DFT results

Calculations on HfCu₃O₄ (P2/m) (under 1.5 GPa) with WC yield a mean atomic volume of 12.1 Å³ per atom.
Calculations on CuPt-ordered InGaP2 (R3m) (at 0.5 GPa) with PBEsol (remark: without LO-TO splitting) yield a highest optical phonon frequency at Γ of 355 cm^-1. As measured, InGaP2 (alloy, F-43m) at ambient pressure has a highest zone-centre phonon of 372 cm⁻¹ (infrared transmission).
With PET-OMat-S (machine-learned potential), we obtain for CdZnO2 (R-3m) (at 12 GPa) a mean atomic volume of 11.1 Å³ per atom.
Calculations on NbTaCo₄ (F4̄3m) with PBEsol yield a formation enthalpy of -0.23 eV per atom.
Calculations on LiCaSn₂ (F4̄3m) with RPBE yield a lowest zone-center optical phonon frequency (negative if imaginary) of 72.63 cm^-1.
Calculations on C3Si5 (R3m) with GFN1-xTB (tight binding) yield a mean atomic volume of 13.6 Å³ per atom.
With PBEsol, we obtain for InAlN₂ (P3m1) a harmonic mean of the directional hole effective masses of 0.399 m0.
With optB86b-vdW, we obtain for Ti₅C₂N₃ (I4/mmm) (biaxially strained by -1% in the (110) plane) a DOS near EF (about ±0.2 eV) of 0.332 states/eV per atom.
With LDA, we obtain for molybdenum mononitride (P6₃/mmc) a DOS near EF (about ±0.2 eV) of 0.383 states/eV per atom.
With PBEsol, we obtain for Zr₄TiN₅ (R3̄m) (+1% biaxial strain parallel to (0001), zero out-of-plane strain) a mean distance to the closest neighbouring atom of 2.250 Å, a minimum first-shell distance around Zr of 2.267 Å and a largest Zr–ligand distance in the first coordination shell of 2.288 Å.
With PBEsol, we obtain for ZrSiC₂ (P6₃mc) (-2.25% uniaxial strain parallel to [0001]) a calculated band gap Eg of 0.85 eV.
With MS2, we obtain for platinum monogermanide (P6₃/mmc) (remark: doubtful: it includes the strain energy of another functional's geometry) a ΔE relative to Pnma of 49.98 meV per atom.